Calculated properties

compound & space group & case & method & remark & result & measured \\
\hline
orthorhombic germanium(II) sulfide & Pnma & two-dimensional structure, 4-layer stack & optB86b-vdW & - & ionization potential 5.14 eV & GeS (orthorhombic (GeS-type, Pnma)): ionisation energy = 5.7 eV (photoemission) \\
orthorhombic TiPdSi$_2$ (titanium palladium silicide) & Pmn2$_1$ & (100) slab, 7.8 Å thick & GGA-PBE & - & density of states within about 0.2 eV of the Fermi level 0.555 states/eV per atom & - \\
InGaSeTe & Cm & sheet, 1 layer & HSE06@PBE & doubtful & electron affinity 3.81 eV & - \\
orthorhombic HfO$_8$SiSn$_2$ & Pmmm & - & GGA-PBEsol & - & hole mass (harmonic mean over directions) 2.007 m_e & - \\
W3MoB8 & P3m1 & - & PET-MAD-S 1.6 (machine-learned potential) & - & elastic constant C44 200.2 GPa & - \\
tetragonal W$_4$Mo$_3$ intermetallic & I4/mmm & - & EAM (force field) & - & shear modulus (Hill average) 140.2 GPa; Young's modulus (Hill average) 362.6 GPa; elastic constant C11 486.5 GPa; elastic constant C12 194.5 GPa; elastic constant C13 195.2 GPa; elastic constant C33 487.9 GPa & - \\
rhombohedral TiTaC$_2$ (titanium tantalum carbide) & R$\bar{3}$m & (11$\bar{2}$0) slab, 6.2 Å thick & MACE-MPA-0 (machine-learned potential) & - & surface energy 3.08 J/m² & - \\
MoPt2Si3 & Pmc21 & Ge substituting for Si (next to 2 Mo, 4 Pt and 2 Si), 1 in 12 & GGA-PBEsol & - & substitution energy 0.60 eV & - \\
monoclinic diphosphorus triselenide & C2/m & - & PBE+D3(BJ) & - & volume 21.0 Å³ per atom & - \\
cubic Al$_2$Ti intermetallic & Fm$\bar{3}$m & - & GGA-PBEsol & - & lattice constant a 6.147 Å; density 2.912 g/cm³; mean distance to the nearest neighbour 2.662 Å; shortest distance between two atoms 2.662 Å & Al2Ti (I41/amd): density = 3.512 g/cm³ (X-ray density) \\
wurtzite indium monophosphide(10$\bar{1}$0) slab & - & 3.6 Å thick & PBE+D3(BJ) & - & ionization potential 5.26 eV & InP (phase not stated): ionisation energy = 5.69 eV (photothreshold) \\
orthorhombic ThAu$_2$Al$_2$ intermetallic & Cmme & Cu$_{\mathrm{Au}}$ defect (5-fold site), 1 of 12 replaced & GGA-PBEsol & - & density of states within about 0.4 eV of the Fermi level 0.422 states/eV per atom & - \\